Calculated properties

According to r²SCAN, MnNi4Li3O8 in P-1, #2 (remark: the magnetic order is undecided) has a net spin moment of 0.00 μB/atom.

According to r²SCAN, Ca3Al2Si2B12 in I4/mmm has a computed VBM–CBM gap of 0.00 eV.

According to a study of an altermagnet's splitting in HSE06 (with r2SCAN+rVV10's k-mesh correction), Mn2TiK4As4 in I-42m, #121 (remark: from a coarse k-mesh) has a mean AM spin splitting at the HSE06 level of 0.426 eV.

According to HSEsol, ordered LuOI0.5Br0.5 in P2/m, #10 has a computed VBM–CBM gap of 3.48 eV.

According to r²SCAN, In2Pt3Mn2 in Cmm2, #35 has a volume of 18.0 A^3/atom.

According to GGA-PBE, Gd2Si2O7 in C2/m, #12 has a computed VBM–CBM gap of 3.42 eV.

According to GGA-PBE, B2 GdMg in Pm-3m has a net spin moment of 3.80 μB/atom. Experimentally, it has a net moment of 2.5 μB/atom (roughly, the net moment of a canted state, at a low temperature, by magnetisation measurements).

According to r2SCAN+D3, PBr3Cl14 in R3 has a heat of formation of -0.37 eV atom⁻¹.

According to r²SCAN, Mg2Be3Si in P63/mmc has a shear modulus G of 52 GPa and a modulus of elasticity in tension of 129 GPa.

At the r2SCAN+rVV10 level, Be3P2 in I41/acd, #142 shows a ρ_calc of 2.25 g/cc, an energy relative to competing phases of -90 meV per atom and a cohesive energy (E_coh) of 4.08 eV atom⁻¹. Measurements on it find a density of 2.23 g/cm³ (tetragonal).

At the r²SCAN level, Be2NbN3 in Pbcn shows a net spin moment of 0.00 μB/atom.

At the r²SCAN level, RbAu in Fm-3m shows a ρ_calc of 5.57 g/cc, an energy relative to competing phases of 55 meV per atom and a cohesive energy (E_coh) of 2.33 eV atom⁻¹. Measurements on RbAu (CsCl type, Pm-3m) find a density of 6.78 g/cm³.